DFT results

tungstenite (tungsten disulfide) [P63/mmc], S_i (q = 0), simulation box of 24 atoms
functional: B3LYP
remark: doubtful: the cells may differ in a second way, such as a distortion that only some of them made, so their differences needn't come from the stated change
computed widest gap near the Fermi level: 1.758 eV
computed gap between filled and empty levels: 1.758 eV
expt.: undoped WS2 (2H, P63/mmc): band gap 1.3 eV (indirect)

TiMnO4 [Cccm], V_Mn (q = 0), simulation box of 36 atoms
functional: HSE06
computed widest gap near the Fermi level: 1.672 eV
computed gap between filled and empty levels: 0.832 eV
net spin moment of the cell: 11 μB
largest spin moment on one atom: 2.715 μB

H2MnPCO6 [C2/m]
functional: HSE06
computed widest gap near the Fermi level: 4.379 eV
computed gap between filled and empty levels: 4.379 eV
largest spin moment on one atom: 4.471 μB

NaAgGa2S4 [I-4]
functional: PBEsol+D3
computed widest gap near the Fermi level: 1.815 eV
computed gap between filled and empty levels: 1.815 eV

V2O5 [Fdd2]
functional: HSE06
remark: doubtful: it relaxed to a cell whose proportions differ from the given one's by over 8%
computed widest gap near the Fermi level: 4.465 eV
computed gap between filled and empty levels: 4.465 eV
expt.: V2O5 (Pmmn): optical gap 2.31 eV (powder, diffuse reflectance)

ScAl3N4 [P3m1], Si_Al (site 4 of 6), substitution level 1/18
functional: HSE06
computed widest gap near the Fermi level: 3.408 eV
computed gap between filled and empty levels: 0.000 eV
net spin moment of the cell: 1 μB
largest spin moment on one atom: 0.125 μB

RbSbO2 [C2/c]
functional: r2SCAN
computed widest gap near the Fermi level: 2.557 eV
computed gap between filled and empty levels: 2.557 eV

zircon-type scandium vanadate, Nb_V, substitution level 1/6
functional: HSE06
computed widest gap near the Fermi level: 4.279 eV
computed gap between filled and empty levels: 4.279 eV
expt.: undoped ScVO4 (I41/amd): optical gap 3.49 eV (77 K, lowest band of the luminescence excitation spectrum)

Al6P2As3Sb [P3m1], Te substituting for As (site 3 of 3), 1 in 12
functional: HSE06
remark: doubtful
computed widest gap near the Fermi level: 0.829 eV

ZrTi2Sn2Se10, V_Se (q = 0) (next to 1 Sn and 2 Ti) in a sheet, simulation box of 30 atoms
functional: HSEsol
remark: doubtful: the moment doesn't fit the electron count, so bands are partly filled on this k-mesh
computed widest gap near the Fermi level: 0.651 eV
computed gap between filled and empty levels: 0.000 eV
net spin moment of the cell: 1 μB
largest spin moment on one atom: 0.500 μB

sodium triniobate [Pmmn], Hf_Nb (4-fold site), substitution level 1/12
functional: HISS
computed widest gap near the Fermi level: 2.338 eV
computed gap between filled and empty levels: 2.260 eV
net spin moment of the cell: 1 μB
largest spin moment on one atom: 0.479 μB

In2Ga3Al3N8 [R3m]
functional: HSE06
computed widest gap near the Fermi level: 2.715 eV
computed gap between filled and empty levels: 2.715 eV

ZnGa2SnN4 [I-4], Sn_Zn (q = 0), simulation box of 40 atoms
functional: HSE06
computed widest gap near the Fermi level: 1.486 eV
computed gap between filled and empty levels: 0.204 eV

GaAl3N3P [Cm]
functional: HSE06
computed widest gap near the Fermi level: 0.659 eV
computed gap between filled and empty levels: 0.659 eV

Al8PAs7 [R3], V_Al (q = 0) (site 2 of 4), simulation box of 64 atoms
functional: LDA
computed widest gap near the Fermi level: 0.327 eV
computed gap between filled and empty levels: 0.000 eV

In2Ga2S3Te [P3m1]
functional: HSE06+D3(BJ)
computed widest gap near the Fermi level: 1.157 eV
computed gap between filled and empty levels: 1.157 eV

CdC4N2H4Cl2 [C2/m], Te_Cl, substitution level 1/4
functional: HSE06
remark: doubtful
computed widest gap near the Fermi level: 1.336 eV

Ge9Si7 [P3m1], As_Ge (site 6 of 9), substitution level 1/27
functional: HSE06
computed widest gap near the Fermi level: 0.629 eV
computed gap between filled and empty levels: 0.000 eV

CaAl2SiO6 [Cc], Ge_Al (4-fold site), substitution level 1/8
functional: r2SCAN+D3(BJ)
computed widest gap near the Fermi level: 3.078 eV
computed gap between filled and empty levels: 1.187 eV

Li2YScSe4 [P2/m], Y_Li (q = 0) (site 2 of 2), simulation box of 32 atoms
functional: HSE06
computed widest gap near the Fermi level: 1.774 eV
computed gap between filled and empty levels: 0.000 eV

BeB2C2 [Pmmn], Hg_B (site 3 of 3), substitution level 1/16
functional: HSE06
computed widest gap near the Fermi level: 0.488 eV
computed gap between filled and empty levels: 0.000 eV
net spin moment of the cell: 1 μB
largest spin moment on one atom: 0.173 μB

RbAgI2 [I-4m2], neutral Ag interstitial, 36-atom cell
functional: HSE06
computed widest gap near the Fermi level: 2.398 eV
largest spin moment on one atom: 0.163 μB

Hg2SSe [P3m1]
functional: PBE0
computed widest gap near the Fermi level: 0.991 eV
computed gap between filled and empty levels: 0.991 eV

Rb2Cd2OSe2 [C2/m]
functional: DD-RSH-CAM
computed widest gap near the Fermi level: 3.186 eV
computed gap between filled and empty levels: 3.186 eV

Sr6ZrO8 [Fm-3m], P_O (6-fold site), 12.5% P doping
functional: DD-RSH-CAM
computed widest gap near the Fermi level: 2.520 eV
net spin moment of the cell: 1 μB
largest spin moment on one atom: 0.360 μB

NaAu3ZrTe4 [P-43m]
functional: HSE06
computed widest gap near the Fermi level: 1.397 eV
computed gap between filled and empty levels: 1.397 eV

NaHCN2 [Pbcm], Ga_C, substitution level 1/8
functional: PBEsol
remark: doubtful
computed widest gap near the Fermi level: 2.803 eV

Cs3RhF6 [R-3]
functional: WC
computed widest gap near the Fermi level: 2.161 eV
computed gap between filled and empty levels: 2.161 eV

CN [Pnnm], Be substituting for N, 12.5% Be
functional: HSE06
computed widest gap near the Fermi level: 3.129 eV
computed gap between filled and empty levels: 0.000 eV

Mg2CdZnS4 [I-42m], Ag_Cd, substitution level 1/5
functional: r2SCAN+D3(BJ)-ATM
computed widest gap near the Fermi level: 2.431 eV
computed gap between filled and empty levels: 0.127 eV

AgInSe2O8 [C2/m], V_O (q = 0) (site 3 of 3), simulation box of 36 atoms
functional: rev-vdW-DF2
computed widest gap near the Fermi level: 1.369 eV
computed gap between filled and empty levels: 1.369 eV

Cs2SeS2 [Cmc21]
functional: HSE06
computed widest gap near the Fermi level: 2.192 eV
computed gap between filled and empty levels: 2.192 eV